Calculated properties

crystal	symmetry	case	functional	mean atomic volume [Å³ per atom]	experimental value
LiMgSc$_{5}$V$_{2}$N$_{8}$	R3m, #160	-	DFT (r2SCAN)	10.9	-
CuCoCr2Te6	R3m	-	r²SCAN+rVV10	24.0	-
ordered MoOBr$_{0.5}$Cl$_{2.5}$	P2$_{1}$, #4	-	r²SCAN+U+rVV10	23.6	-
SnSb$_{2}$Se$_{3}$S	Pnma, #62	-	r²SCAN+rVV10	25.6	-
BaCl2	P-62m	-	r²SCAN+rVV10	28.8	BaCl2 (Fm-3m): volume = 32.95 Å³/atom (diffraction)
Ti$_{5}$Mn$_{8}$	Cm, #8	-	DFT (r2SCAN)	14.5	-
La3Nb5Se13	C2/m	no spin	r²SCAN+rVV10	23.1	-
Fe3Co2	R-3m	-	DFT (r2SCAN)	11.5	-
NaV$_{4}$O$_{8}$	I$\bar{4}$, #82	-	DFT (r2SCAN)	11.0	-
InAlO	P3, #143	-	DFT (r2SCAN)	16.1	-
CdBr$_{2}$Cl$_{3}$	P1, #1	non-spin-polarized	r²SCAN+rVV10	27.9	-
Be$_{4}$BO$_{4}$N	Cmc2$_{1}$, #36	-	DFT (r2SCAN)	6.6	-
Cr$_{12}$O$_{17}$	C2, #5	-	r²SCAN+U	10.0	-
Ag$_{2}$Cu$_{2}$FeGa$_{3}$Se$_{8}$	P$\bar{4}$m2, #115	-	DFT (r2SCAN)	23.1	-
Zr$_{2}$Cr$_{4}$Si$_{5}$	Ibam, #72	-	DFT (r2SCAN)	14.1	volume = 13.99 Å³/atom (diffraction)
CsFeMoO$_{5}$	P2$_{1}$, #4	-	DFT (r2SCAN)	21.8	-